Task: estimate the B1WC result for MgTe in P42/mnm, #136.
Answer: calculated smallest direct gap 3.322 eV
As measured, MgTe (F-43m) has a band gap of 3.67 eV (2 K).

Task: estimate the DFT (r2SCAN) result for CdCrF6 in R-3, #148 (using the ZnCrF6 cell parameters).
Answer: lowest optical phonon at the zone centre (negative if imaginary) 119.8 cm⁻¹

Q: What does DFT (PBEsol) give for CsKNaP in P-3m1, #164 (remark: doubtful: it relaxed to a cell whose proportions differ from the given one's by over 8%; without LO-TO splitting)?
A: The highest zone-center phonon is 182 cm-1.

Q: What does MACE-MPA-0 (machine-learned potential) give for ZrRhAuZn in I-4m2?
A: The elastic constant C44 is 62.57 GPa and the Poisson's ratio (Hill average) is 0.373.